With optPBE-vdW, we obtain for monoclinic ZrSSe (No. 11) (ε_biax = -1.5% in the (100) plane) a lowest optical phonon at the zone centre (negative if imaginary) of 65.89 cm⁻¹.
With HISS+SOC, we obtain for hexagonal Ca2PtAuP2 (No. 187) (ε_biax = +3% in the (001) plane) a computed band gap of 0.00 eV.
With SevenNet-l3i5 (machine-learned potential), we obtain for Ag3PSe4 (P-43m) a longitudinal speed of sound in a polycrystal of 3.156 km/s, a transverse speed of sound in a polycrystal of 1.336 km/s and an elastic Debye temperature of 151.5 K.
With HSE03, we obtain for tetragonal Tl2BaPtO4 (No. 119) a computed band gap of 0.00 eV.
With HSE12s, we obtain for orthorhombic Si6Sn2CGe3 (No. 42) a longitudinal speed of sound in a polycrystal of 6.037 km/s, a transverse speed of sound in a polycrystal of 3.507 km/s and an elastic Debye temperature of 416.4 K.
With DFT (PBEsol), we obtain for trigonal Al3P2As (No. 156) (ε_biax = +2.25% in the (0001) plane) a computed band gap of 1.26 eV.
With HSE06 hybrid DFT, we obtain for Pb2TiF8 (C2/m) (on the lattice of Sn2TiF8) a computed smallest direct gap of 4.300 eV.
With HISS, we obtain for rhombohedral Cd4SSe2Te (No. 160) (ε_biax = +2% in the (10-10) plane) a computed band gap of 0.95 eV.
With r2SCAN meta-GGA, we obtain for orthorhombic Nb5Ni (No. 65) (ε_biax = -1% in the (001) plane) a volume of 16.6 Å³/atom. Experimentally, unstrained Nb5Ni (Fd-3m) has a volume of 16.44 Å³/atom (diffraction).
Calculations on rhombohedral Sc2InGaN4 (No. 160) (uniaxial strain ∥ [0001]: +2.4%) with DD-r²SCANH yield a computed smallest direct gap of 2.386 eV.
With MACE-MPA-0 (machine-learned potential), we obtain for LiCa2SbO (P4/mmm) (remark: without LO-TO splitting) a highest zone-center phonon of 311 cm-1.
With DFT-LDA, we obtain for rhombohedral CsRb2BiF6 (No. 146) (remark: doubtful: it includes the strain energy of another functional's geometry) a formation energy of -2.82 eV/atom.
With r²SCAN+D4, we obtain for rhombohedral CaZnO2 (No. 166) a hole mass (harmonic mean over directions) of 1.314 m_e.
Calculations on TaWV2C4 (P2/m) with PET-OMat-S (machine-learned potential) yield a volume of 10.0 Å³/atom.
Calculations on CuGaSTe (I212121) with DFT-LDA (remark: doubtful: the gap is so narrow that the bands may be inverted) yield a hole mass (harmonic mean over directions) of 0.129 m_e.
With DFT-LDA, we obtain for Ta2O5 (Cmmm) (+1.6% biaxial strain in the (010) plane) a computed smallest direct gap of 2.502 eV. Measurements on unstrained Ta2O5 (Amm2) find a band gap of 4.0 eV (powder, diffuse reflectance).
With DFT (PBEsol), we obtain for monoclinic Zn2HgSe2Te (No. 8) (strained +0.75% in shear between [100] and [010]) an energy relative to the unstrained cell of 0.072 meV/atom and a shear stress of 0.131 GPa.
Calculations on trigonal MgYIr2Ga2 (No. 164) (ε_biax = +2% in the (0001) plane) with SCAN+rVV10 yield a volume of 17.6 Å³/atom.
With HSE06 hybrid DFT, we obtain for tetragonal CaAgZnSi2 (No. 119) a volume of 18.7 Å³/atom.
Calculations on tetragonal Mg2Hg3O5 (No. 139) with MACE-MPA-0 (machine-learned potential) yield a formation energy of -1.15 eV/atom.
With HSE06 hybrid DFT, we obtain for trigonal MnSF (No. 156) (remark: not the ground state) a density of states within about 0.2 eV of the Fermi level of 0.216 states/eV per atom, a spin polarisation near the Fermi level of 100 % and a largest spin moment on one atom of 4.088 μB.
With r2SCAN meta-GGA, we obtain for cubic In4Sn4BiSb3 (No. 215) a highest zone-centre vibration of the computed cell of 102.9 cm⁻¹.
With HSE06 hybrid DFT, we obtain for BaAg2Ge2 (I4/mmm) a density of states within about 0.2 eV of the Fermi level of 0.321 states/eV per atom.
With DFT (PBEsol), we obtain for monoclinic Sc2YGaN4 (No. 12) a bulk modulus of 192 GPa.
With DFT (PBEsol), we obtain for CaSnAs2 (I-42d) an electron effective mass of 0.12 m_e.
Calculations on SnO2 (Ibam) with optB86b-vdW (remark: doubtful: it includes the strain energy of another functional's geometry) yield a formation energy of -1.50 eV/atom. When SnO2 (tetragonal, P42/mnm) is measured, the formation enthalpy is -580.7 kJ/mol (298 K).
With DFT (PBEsol), we obtain for monoclinic RbNaMgO2 (No. 15) a lowest optical phonon at the zone centre (negative if imaginary) of 53.68 cm⁻¹, a mean electronic relative permittivity of 3.103 and a long-wavelength refractive index (mean over directions) of 1.762.
With DFT (PBEsol), we obtain for KYO2 (P63/mmc) a formation energy of -2.87 eV/atom.
Calculations on ThCr2Si2-type LaCo2Si2 (No. 139) with r2SCAN meta-GGA yield a density of 6.481 g/cm³, a mean distance to the nearest neighbour of 2.444 Å, a lattice constant a of 3.938 Å, a lattice constant c of 10.34 Å and a mean distance from the Co site to its 4 nearest neighbours of 2.269 Å. Experimentally, it has a = 4.018, c = 10.08 Å (diffraction).
With SevenNet-0+D3(BJ) (machine-learned potential), we obtain for monoclinic TeSe3O8 (No. 6) a formation energy of -0.84 eV/atom.
With PET-OMat-S (machine-learned potential), we obtain for trigonal Ti3HfAl2C2 (No. 156) an elastic constant C44 of 96.71 GPa, a Poisson's ratio (Hill average) of 0.194, a longitudinal speed of sound in a polycrystal of 6.916 km/s, a transverse speed of sound in a polycrystal of 4.260 km/s and an elastic Debye temperature of 571.1 K.
Calculations on hexagonal Re2MoS4Se2 (No. 187) with r²SCAN+D3(BJ) (remark: doubtful) yield a formation energy of -0.52 eV/atom.